| Crystal | Symmetry | Theory | Computed band gap [eV] | measured |
|---|---|---|---|---|
| TiSrO$_{3}$ | P4mm | hybrid DFT (HSE06) | 3.24 | TiSrO3 (Pm-3m): band gap 3.2 eV (powder, photoelectrochemical photocurrent spectrum) |